Crystal & Symmetry & Case & expt. & Method & Remark & Result \\
\hline
CdHgS2 & - & (100) film, about 10 Å thick ({110} on the underlying cubic axes), with Te for the outermost S & - & LDA & - & E$_{vac}$ − E$_{VBM}$ 4.88 eV \\
PrNi$_{2}$Ge$_{2}$ & I4/mmm & Sr substitutional on Pr (Sr$_\text{Pr}$), 1 in 5 & - & PBEsol & doubtful & substitution energy E$_{sub}$ 0.90 eV \\
CuPd$_{3}$ & Pm$\bar{3}$m & - & - & r2SCAN & - & unit cell dimension a 3.837 angstrom \\
Pd$_{16}$Ta$_{2}$Ti$_{9}$ & Fmm2 & far pair & - & r2SCAN & - & minimum Ta–Ta separation 3.812 angstrom \\
MnFeSe2F2 & Pm & - & - & LDA & - & net magnetization 1.13 μB per atom \\
Be$_{2}$H$_{4}$BNO$_{3}$F$_{2}$ & R3 & $\mathrm{Ge_{B}}$ center, 1 in 4 & undoped Be2H4BNO3F2 (R32): optical gap = 8.12 eV (UV absorption edge) & rVV10 & - & computed largest gap near E$_{F}$ 3.307 eV; computed energy separation between the highest filled and lowest empty states 0.826 eV \\
SrMg2ScAu4 & R-3m & neutral Mg vacancy, 32-atom cell & - & r2SCAN & - & average displacement of first-nearest-neighbor atoms away from the defect site 0.050 angstrom; largest displacement of a host atom 0.449 angstrom \\
InSiTe$_{3}$ & P$\bar{3}$1m & $\mathrm{Bi_{In}}$ center, 1 in 6 & - & vdW-DF & - & computed largest gap near E$_{F}$ 0.516 eV; computed energy separation between the highest filled and lowest empty states 0.516 eV \\
ScCo & Pm-3m & Hf substituting for Sc, 1 in 16 & - & r2SCAN+rVV10 & doubtful: the moment doesn't fit the electron count, so bands are partly filled on this k-mesh & net spin magnetisation per cell 4.111 μB; maximum local spin moment 1.010 μB \\
GaAl3BAs5 & R3m & - & - & r2SCAN & - & E$_{form}$ -0.36 eV atom⁻¹ \\
D023 Ag$_{3}$Mg & - & (100) surface, 8.1 Å film & - & EAM (force field) & - & E$_{surf}$ 0.79 J/m2 \\
Cu$_{3}$Au$_{4}$ & I4/mmm & neutral $\mathrm{V_{Cu}}$ center (13-fold site), 35-atom cell, Cu-rich & - & HSE06 & doubtful: it includes the strain energy of another functional's geometry & defect formation enthalpy ΔH$_{f}$ 0.62 eV \\
L12 Co$_{3}$V & - & $\mathrm{Sb_{Co}}$ center, 1 in 24 & - & PET-OMat-S (machine-learned potential) & - & substitution energy E$_{sub}$ 0.89 eV \\
Zr$_{4}$SiC$_{2}$ & Cmcm & $\mathrm{Cl_{C}}$ center, 1 in 8 & - & PBEsol & doubtful: it relaxed to a cell whose proportions differ from the given one's by over 8% & substitution energy E$_{sub}$ -0.10 eV \\
AuSnAs & P3m1 & (11-20) surface, 5.9 Å film & - & PBEsol & - & electron work function 4.76 eV \\
PbO & P6$_{3}$mc & ultrathin sheet, 1 layer & - & TASK & - & CBM effective mass 0.59 m_0 \\
Sn$_{2}$Cu$_{2}$Sr & P$\bar{1}$ & - & - & PBEsol & - & density of states within about 0.4 eV of the Fermi energy 0.380 states/eV per atom \\
ZnZr$_{2}$N & Cmcm & - & - & PBEsol & - & density of states within about 0.2 eV of the Fermi energy 0.494 states/eV per atom; isotropic shear modulus μ (Hill approximation) 86.54 GPa; modulus of elasticity (Hill average) 218.3 GPa; VRH Poisson's ratio 0.262; v$_{L}$ (polycrystal) 6.124 km/s; transverse sound velocity v$_{t}$ of the polycrystalline aggregate 3.480 km/s \\
Au$_{2}$Pt$_{7}$ & P$\bar{3}$1m & (10$\bar{1}$0) surface, 8.4 Å film & - & PBEsol & - & E$_{surf}$ 1.98 J/m2 \\
Au3Ag2Zn2 & C2/m & (001) surface, 6.3 Å film & - & PBEsol & - & electron work function 4.80 eV \\
Ga4S3Te3 & Cm & - & - & r2SCAN+D3(BJ)+SOC & - & density of states within about 0.2 eV of the Fermi energy 0.187 states/eV per atom \\
In3Ga2P5 & Imm2 & (100) surface, 8.0 Å film & - & HSE06 & - & E$_{surf}$ 0.70 J/m2 \\
Nb$_{2}$TiSnS$_{8}$ & C2 & - & - & BEEF-vdW & - & E$_{form}$ -0.92 eV atom⁻¹ \\
VMo$_{3}$Se$_{7}$Te & P3m1 & $\mathrm{S_{Se}}$ center (site 4 of 7), 1 in 21 & - & r2SCAN+D3(BJ) & - & density of states within about 0.4 eV of the Fermi energy 0.181 states/eV per atom; spin polarization around the Fermi energy -8.73 %; net spin magnetisation per cell 3.02 μB; maximum local spin moment 1.078 μB \\